First-principles data

dilithium acetylide in No. 71
functional: r2SCAN+rVV10, Reuss's bound at 300 K
r2SCAN Reuss-averaged bulk modulus at 300 K: 38.2 GPa
measured: bulk modulus = 39 GPa (powder, synchrotron XRD in a diamond anvil cell)

phenakite-type Be$_{2}$GeO$_{4}$
functional: r2SCAN, Reuss's bound at 300 K
r2SCAN Reuss-averaged bulk modulus at 300 K: 168.6 GPa